First-principles data

According to PET-OMat-S (machine-learned potential), InGaP2 in P3m1 (+5.4% shear strain between [1-100] and [11-20]) (remark: without LO-TO splitting) has a highest Γ-point phonon frequency of 338 1/cm. In the lab, unstrained InGaP2 (alloy, F-43m) shows a highest zone-centre phonon of 372 cm⁻¹ (infrared transmission).